revPBE gives rock-salt TiC (Fm-3m) a cell volume per atom of 10.3 Å^3/atom. As measured, TiC (Fm-3m) has a volume of 10.13 Å³/atom (diffraction).